Computed values

Au2Sn3 (space group R-3c) was studied in r²SCAN+SOC (remark: doubtful: it includes the strain energy of another functional's geometry), where its E_form equals -0.07 eV/atom.
Within GGA-PBEsol, Al2GaP2As (010) (space group Imm2) (5.9 Å slab) is found to have an ionization energy of 5.40 eV.
Cl_Se (site 1 of 2) in Pb7S2Se3Te2 (space group P-1) (1 out of 6) was studied in BEEF-vdW (remark: doubtful: it includes the strain energy of another functional's geometry), where its substitution energy equals -0.36 eV.
Ba2SrS3 (10-10) (space group P-3m1) (3.8 Å slab) was studied in HSEsol, where its calculated minimum direct band gap equals 2.221 eV.
PdSeS (space group P3m1) was studied in RPA@r²SCAN, where its mixing enthalpy with respect to P-3m1 PdSe2 and P-3m1 PdS2 equals 2.973 meV atom⁻¹.
MgLu2Ni9 (space group R3m) was studied in r²SCAN, where its transverse sound velocity v_t of the polycrystalline aggregate equals 2.737 km s⁻¹ and its θ_D from elastic constants equals 385.1 K.
Within rigid-ion Morse (force field), SrCa5O6 (space group C2/m) is found to have a bulk modulus of 110 GPa.
Within HSE, the (11-20) surface of CaPdSeO6 (space group P312) (7.5 Å film) is found to have a calculated minimum direct band gap of 1.925 eV.
A (110) film of ZrTiO4 (about 7 Å thick ({100} on the underlying tetragonal axes)) was studied in HSEsol, where its calculated minimum direct band gap equals 4.258 eV.
Ge_Sn in MoSn2 (space group I4/mcm) (1 out of 16) was studied in GGA-PBEsol, where its substitution energy equals 0.17 eV.
Within LDA, PtAu3 (11-20) (space group R-3m) (4.3 Å slab) (remark: doubtful) is found to have a mean density of states in a window of roughly ±0.2 eV centred on E_F of 0.757 states/eV per atom.
Within r²SCAN, Pb substituting for Ag in Cs3KAg2Sb2 (space group Pm) (1 in 8) is found to have a calculated widest DOS gap near the Fermi level E_F of 0.703 eV and a calculated HOMO-LUMO gap of 0.000 eV.
Within r²SCAN, Ga_Ge in stannite Cu2ZnGeS4 (1 out of 5) is found to have a lattice parameter along the a axis of 5.278 Å, a length of lattice vector c of 10.64 Å, an average distance from the impurity site to the 4 nearest atoms of 2.285 Å and a per-atom volume change ΔV/V_0 of 0.055 %.
Within MACE-MPA-0 (machine-learned potential), LiSr4Nb3O12 (space group Im-3m) is found to have a Voigt–Reuss–Hill shear modulus of 69.14 GPa, a VRH-averaged elastic modulus E of 173.4 GPa, a C11 of 223.9 GPa, a C12 of 64.34 GPa, a C44 of 62.84 GPa and an ω_max(Γ) of the simulation cell of 813.5 cm⁻¹.
Pt_Au (14-fold site) in CaY2Au3 (space group P4/mmm) (1 out of 12) was studied in r²SCAN, where its substitution energy equals -0.62 eV.
Within GGA-PBEsol, CuCoSnSe4 (space group Imma) is found to have an E_form of -0.30 eV/atom.
Within HSE, Ti2RhSi2 (100) (space group P4/mbm) (12.2 Å slab) is found to have a mean density of states in a window of roughly ±0.2 eV centred on E_F of 0.378 states/eV per atom.
Within r²SCAN, H_i[0] in Zr3PdAu2Zn3 (space group P-62m) (27-atom host supercell) is found to have a mean density of states in a window of roughly ±0.4 eV centred on E_F of 0.579 states/eV per atom.
Within r²SCAN, a neutral Xe interstitial in CaIn2PbCl6 (space group R3) (30-atom cell) is found to have a displacement d_max of the most displaced host atom of 3.053 Å.
The (10-10) surface of KBiS2 (space group P-3m1) (10.5 Å film) was studied in PBEsol+D3(BJ) (remark: doubtful: it includes the strain energy of another functional's geometry), where its γ_surf equals 0.62 J/m^2.
Within vdW-DF3-opt1, Y2ZrP3 (space group I4/mmm) (remark: doubtful: it includes the strain energy of another functional's geometry) is found to have an E_form of -1.61 eV/atom.
VFeCoGa (space group F-43m) was studied in r²SCAN (remark: doubtful), where its lattice parameter along the a axis equals 5.707 Å. Experimentally, it has a = 5.806 Å (polycrystal, 295 K, powder XRD).
Within r²SCAN+SOC, the (110) surface of CaMgAu2 (space group P4/mmm) (7.2 Å film) (remark: doubtful: it includes the strain energy of another functional's geometry) is found to have a γ_surf of 0.75 J/m^2.
Zr substituting for Ta in 2H-TaSe2 (space group P63/mmc) (7.14% Zr) was studied in TM (remark: doubtful: the cells may differ in a second way, such as a distortion that only some of them made, so their differences needn't come from the stated change), where its mean density of states in a window of roughly ±0.4 eV centred on E_F equals 0.598 states/eV per atom.
Within HSE06+D3(BJ), a freestanding sheet of NiSe (space group R-3m) (3-layer stack) is found to have a calculated energy band gap of 0.00 eV.
Ba_Sr in cubic perovskite SrSiO3 (1 out of 8) was studied in HSE, where its substitution energy equals 1.45 eV.
Pt_i[0] in CaPt2B2C (space group I4/mmm) (30-atom host supercell) was studied in r²SCAN, where its displacement d_max of the most displaced host atom equals 0.601 Å.
Ba2InGa3O8 (space group R-3m) was studied in r²SCAN (remark: doubtful: the cell and its end members may not have kept one structure), where its mixing enthalpy with respect to Fd-3m BaIn2O4 and Fd-3m BaGa2O4 equals -1.302 meV atom⁻¹.
MgTi2O4 (space group I4_1/amd) was studied in r²SCAN, where its mean density of states in a window of roughly ±0.4 eV centred on E_F equals 0.444 states/eV per atom, its spin polarisation of the electronic states near the Fermi level equals 76.64 % and its largest single-site spin moment (m_max) equals 0.703 Bohr magnetons.
Ag3Al5 (space group P2/m) was studied in rev-vdW-DF2, where its mean density of states in a window of roughly ±0.4 eV centred on E_F equals 0.307 states/eV per atom.
Within rVV10, a freestanding sheet of NbCrS5 (space group P2_1/m) (1-layer-thick film) is found to have a WF of 5.06 eV.
Ti_Zr (next to 12 Al, 3 Y and 1 Zr) in YZr3Al8 (space group P3m1) (11.1% Ti substitution) was studied in rev-vdW-DF2, where its mean density of states in a window of roughly ±0.4 eV centred on E_F equals 0.435 states/eV per atom.